Simulation summary

HSE06 hybrid DFT predicts that BiMn₃(IO₃)(SeO₃)₇ in P1 has a formation enthalpy of -0.90 eV per atom.
r2SCAN meta-GGA gives KCuU2V2O12 in P21/c a formation enthalpy of -2.69 eV per atom.
r2SCAN meta-GGA gives NbSiAs in P4/nmm a formation enthalpy of -0.64 eV per atom.
r2SCAN meta-GGA predicts that Yb₂ScTaO₆ in P2₁/c has a formation enthalpy of -3.48 eV per atom.
r2SCAN+rVV10 predicts that Na₂EuInSb₂ in Pmc2₁ has a formation enthalpy of -0.66 eV per atom.
PBE0 gives NdTaO₄ (neodymium tantalate) in P2₁/c a formation enthalpy of -3.35 eV per atom.
r2SCAN meta-GGA gives TiAl (titanium aluminide) in R3̄m a formation enthalpy of -0.40 eV per atom. In the lab, TiAl (P4/mmm) shows a formation enthalpy of -72.7 kJ/mol.
r2SCAN+rVV10 predicts that HgAl2SiAs4 in I-4 has a formation enthalpy of -0.29 eV per atom.
r2SCAN meta-GGA predicts that TmCu₃I₃Br₃ in P3̄1m has a formation enthalpy of -0.98 eV per atom.
r2SCAN meta-GGA gives RbAgPtS₃ in P2₁/m a formation enthalpy of -0.55 eV per atom.
r2SCAN meta-GGA predicts that NbMo₂O₆ in P4₂/mnm has a formation enthalpy of -2.30 eV per atom.
HSE06+D3 gives W4Mo3Se24S14 in P3 a formation enthalpy of -0.35 eV per atom.
r2SCAN+rVV10 gives ordered Hg₀.₄Cd₀.₆Te₀.₂S₀.₈ in I4̄m2 a formation enthalpy of -0.52 eV per atom.
r2SCAN meta-GGA gives Hf₂ZnSnSb₂ in P4̄m2 a formation enthalpy of -0.34 eV per atom.
r2SCAN meta-GGA predicts that Ti₄Ni₁₁Pt in C2/m has a formation enthalpy of -0.51 eV per atom.
GGA-PBEsol predicts that Ti3CuAu2 in Pmma has a formation enthalpy of -0.32 eV per atom.